DFT (PBEsol) gives Cu2ZnSnSe2S2 [Fmm2] ((1,1) superlattice) a mean atomic volume of 21.0 A^3/atom.
DFT-LDA gives Cu3AsSe3S [R3m] (P = 1 GPa) a mean atomic volume of 19.5 A^3/atom.
r²SCAN+D3(BJ) predicts that Tl3Ga3SeS2Te3 [P1] has a mean atomic volume of 29.5 A^3/atom.
DFT-LDA gives NaYOsH6 [F-43m] an average high-frequency dielectric constant of 5.429, a polarization-averaged long-wavelength refractive index of 2.330 and an optical anisotropy Δn (n_e − n_o) of 0.000.
SevenNet-0 (machine-learned potential) gives Ba3PbSn2O9 [P-3m1] a formation energy per atom of -2.06 eV per atom.
HSE06 hybrid DFT gives AgMg2GaO4 [I-42m] a formation energy per atom of -1.96 eV per atom.
r2SCAN meta-GGA predicts that Rb2H2Te [C2/c] has a min. optical phonon freq. at Γ (imag. as negative) of -69.66 1/cm, an average high-frequency dielectric constant of 3.270 and a polarization-averaged long-wavelength refractive index of 1.808.
DFT (PBEsol) predicts that RbLaIn2Cl6 [R3] (biaxially strained by +0.8% in the (10-10) plane) has a min. optical phonon freq. at Γ (imag. as negative) of 41.89 1/cm, an average high-frequency dielectric constant of 3.302 and a polarization-averaged long-wavelength refractive index of 1.817.
DFT (PBEsol) gives LaAsS2 [Cm] (remark: doubtful) an average high-frequency dielectric constant of 7.819 and a polarization-averaged long-wavelength refractive index of 2.796.
HSE06+BSE gives GaAl3N4 [Cm] a refractive index at λ = 589 nm from the Bethe–Salpeter equation of 2.269.
HSE06 hybrid DFT gives Zr2Ti2PbSb [I4mm] an average DOS within approximately ±0.2 eV of the Fermi level of 0.607 states/eV per atom, a modulus of rigidity (Hill average) of 57.76 GPa, an E_Hill of 149.4 GPa, an elastic modulus C11 of 162.5 GPa, an elastic modulus C12 of 101.6 GPa and an elastic modulus C13 of 88.90 GPa.
DFT (PBEsol) predicts that MgLaCuP2 [P3m1] has a compression modulus of 83 GPa.
DFT (PBEsol) gives RbK2I3 [P-3m1] an elastic modulus C13 of 9.72 GPa, an elastic modulus C33 of 16.31 GPa, an elastic modulus C44 of 9.60 GPa, a Poisson's ratio ν_H in the Hill approximation of 0.289, an isotropic aggregate V_P of 2.416 km s⁻¹ and an isotropic aggregate V_S of 1.315 km s⁻¹.
PBEsol+SOC gives CsCl-type cobalt monosilicide [Pm-3m] (uniaxial [001] strain of -0.5%) an average DOS within approximately ±0.2 eV of the Fermi level of 0.895 states/eV per atom, a maximum site-projected spin moment of 0.474 μB and a maximum absolute site-resolved orbital moment m_orb of 0.012 μB.
HISS gives SrZnWO5 [C2/c] a min. optical phonon freq. at Γ (imag. as negative) of -155.6 1/cm.
DFT (PBEsol) predicts that ScAsS3Se [P1] (remark: doubtful) has a static relative permittivity of 18.3.
DFT (PBEsol) predicts that Ca2OTe [P4/nmm] has a static relative permittivity of 14.3.
MACE-MPA-0 (machine-learned potential) predicts that Cd3SbBr2Cl [Pm] has a formation energy per atom of -0.69 eV per atom.
DFT (PBEsol) predicts that Ba2Y2Ag2S4TeSe [Amm2] (remark: doubtful) has an average high-frequency dielectric constant of 7.060 and a polarization-averaged long-wavelength refractive index of 2.657.
r²SCAN0 gives half-Heusler NaMgP a calculated bandgap energy of 3.31 eV.
DFT (PBEsol) gives AgCu2 [I4/mcm] an average DOS within approximately ±0.2 eV of the Fermi level of 0.300 states/eV per atom, a ħω_p (directional average) of 7.622 eV, a basal-plane Drude plasma energy ħω_p of 8.022 eV, an ω_p ∥ c of 6.750 eV, an orientation-averaged ρλ product of 8.931 10⁻¹⁶ Ω m² and a product of resistivity and electron mean free path in the ab plane of 8.165 10⁻¹⁶ Ω m².
Experimentally, FeSi (cubic B20, P213) has a highest zone-centre phonon of 436 cm⁻¹ (Raman scattering). DFT-LDA predicts that iron monosilicide (FeSi) [Pm-3m] (remark: without LO-TO splitting) has a highest phonon wavenumber at q = 0 (without LO–TO splitting) of 333 1/cm.
AK13 predicts that SrScInO4 [Cmc21] (remark: doubtful) has a conduction-band effective mass of 1.97 m₀.
r2SCAN meta-GGA predicts that Sr2CuAl [R3m] has a c-axis resistivity–mean free path product of 25.78 10⁻¹⁶ Ω m².